Calculated properties

Compound  Space group  System  Functional  Remark  Result  lab value
rhombohedral ordered In0.5Al0.5P0.5As0.5  R3m  -  DFT-PBEsol  -  lowest optical phonon at the zone centre (negative if imaginary) 66.16 cm⁻¹  -
famatinite Ga0.75Al0.25As  -  (100) biaxial strain, ε∥ = +1.5%, ε⊥ = 0  GFN1-xTB (tight binding)  without LO-TO splitting  highest zone-center phonon frequency 306 cm⁻¹  -
monoclinic Ru2SnSeS2  Pc  under uniaxial strain of +1% in the [010] direction  DFT-PBEsol  -  longest distance from S to its first shell of neighbours 2.545 Å; mean transverse strain -0.251 %  -
orthorhombic ordered Pt5TlAs0.5P0.5  Pmmm  under uniaxial strain of -2.4% in the [100] direction, other dimensions fixed  PET-OMAD-S (machine-learned potential)  -  energy relative to the unstrained cell 8.055 meV/atom; uniaxial stress, positive in tension -6.809 GPa  -
alpha-Si3N4  P31c  -0.75% biaxial strain parallel to (0001)  HSE06@PBE  -  calculated smallest direct gap 6.342 eV  unstrained Si3N4 (P31c): optical gap = 5.6 eV (powder, diffuse reflectance edge)
phase III KNO3  -  under uniaxial strain of +2% in the [1-100] direction  DFT-PBE  -  mean transverse strain -0.735 %  -
trigonal WMoCSi  P3m1  -  DFT-PBEsol  -  calculated band gap 0.0 eV  -
orthorhombic Cu3NbSe2S2  Cmm2  -  rSCAN  doubtful: it includes the strain energy of another functional's geometry  formation energy -0.7 eV per atom  -
tsumoite (BiTe)  -  -1.5% biaxial strain parallel to (0001)  PET-OMat-S+D3(BJ) (machine-learned potential)  -  volume 34 Å³ per atom  unstrained BiTe (P-3m1): volume = 33.94 Å³/atom (diffraction)
tetragonal Nb2SiN  P4/mmm  sheared by +2.25% between the [110] and [001] axes  DFT-PBE  -  density of states within about 0.2 eV of the Fermi level 0.619 states/eV per atom; mean Fermi velocity 5.420 10⁵ m/s; energy relative to the unstrained cell 1.449 meV/atom; shear stress 1.492 GPa  -
Pd3Ni3GeSi2  P-6  +1.5% biaxial strain in the (0001) plane  DFT-PBE  -  lattice constant a 6.315 Å; lattice constant c 3.449 Å; density 8.702 g/cm³; mean distance to the nearest neighbour 2.411 Å; shortest distance from Si to its first shell of neighbours 2.345 Å; longest distance from Si to its first shell of neighbours 2.520 Å  -
CdMnTe2  Cm  +1.5% uniaxial strain along [010]  DFT-PBEsol  -  net magnetic moment 0.0 μB per atom  -
orthorhombic ordered Hf0.75Ti0.25O2  C222  -  DFT (r2SCAN)  -  volume 13 Å³ per atom  -
rhombohedral ordered CoGe0.25Si0.75  R3  under uniaxial strain of -2% in the [1-100] direction  DFT-PBE  -  volume 11 Å³ per atom  -
monoclinic Li3VF6  P21/c  -  PBE+U  -  volume 11 Å³ per atom  Li3VF6 (C2/c): volume = 10.46 Å³/atom (diffraction)
monoclinic ordered Cd0.8Zn0.2Te  Cm  -  Stillinger-Weber (force field)  -  lowest optical phonon at the zone centre (negative if imaginary) 56.62 cm⁻¹  -
orthorhombic Co2NiAgAl4  Pmmm  -  PET-OMat-S (machine-learned potential)  -  volume 13 Å³ per atom  -
orthorhombic WMo2  Fmmm  -  DFT (r2SCAN)  -  volume 16 Å³ per atom  -
hexagonal WO3  P6/mmm  -  DFT (LDA)  -  shear modulus (Hill average) 118.1 GPa; Young's modulus (Hill average) 294.9 GPa; elastic constant C11 402.7 GPa; elastic constant C12 97.58 GPa; elastic constant C13 37.06 GPa; elastic constant C33 625.4 GPa  -
tetragonal NaTlSn2As4  I-4  under an applied pressure of 3 GPa  PET-MAD-S 1.6+D3(BJ) (machine-learned potential)  -  volume 28 Å³ per atom  -
WMoSe3Te  -  sheet, +1.5% uniaxial strain along a shortest lattice vector  DFT-PBEsol  -  transverse strain in the plane -0.289 %  -
tetragonal ordered SrHf0.5Ti0.5O3  P4/mmm  -1% biaxial strain parallel to (100)  DFT-PBEsol  -  lattice constant c 3.978 Å; density 6.550 g/cm³; mean distance to the nearest neighbour 2.124 Å; shortest distance from Hf to its first shell of neighbours 1.989 Å; longest distance from Hf to its first shell of neighbours 2.044 Å; strain normal to the (100) plane 0.682 %  -
trigonal ordered GaAs0.875P0.125  P3m1  -1.6% biaxial strain parallel to (0001)  PET-MAD-S 1.6+D3(BJ) (machine-learned potential)  -  energy relative to the unstrained cell 5.871 meV/atom; mean in-plane stress, positive in tension -2.774 GPa  -
MnAl2O4 spinel  Fd-3m  -  DFT (LDA)  not the ground state  net magnetic moment 0.7 μB per atom  -
TiMo2WTe8  Pmm2  -  rev-vdW-DF2  -  longest distance from W to its first shell of neighbours 2.744 Å  -
orthorhombic ordered Sn0.5Ge0.5O2  Pmn21  under uniaxial strain of -2% in the [100] direction  mBJ  -  calculated band gap 2.9 eV  -
SnZrGe2S8  Pmm2  -  PBE+D3(BJ)  -  volume 21 Å³ per atom  -
Pd2Ni2GeSi3  Pm  -  MACE-MPA-0 (machine-learned potential)  -  lowest optical phonon at the zone centre (negative if imaginary) 102.9 cm⁻¹  -
Co5Cu  P-3m1  -  MEAM (force field)  -  elastic constant C44 67.42 GPa  -
α-quartz-type GaAsO4  -  under uniaxial strain of -2.4% in the [11-20] direction  SevenNet-0 (machine-learned potential)  -  energy relative to the unstrained cell 1.148 meV/atom; uniaxial stress, positive in tension -1.064 GPa  -
tetragonal ordered Si2.5Ge0.5C2  I-4  -0.5% biaxial strain parallel to (001)  DFT-PBE  without LO-TO splitting  highest zone-center phonon frequency 760 cm⁻¹  -
orthorhombic EuAg6In6  Immm  -  PBE+U  -  volume 22 Å³ per atom  -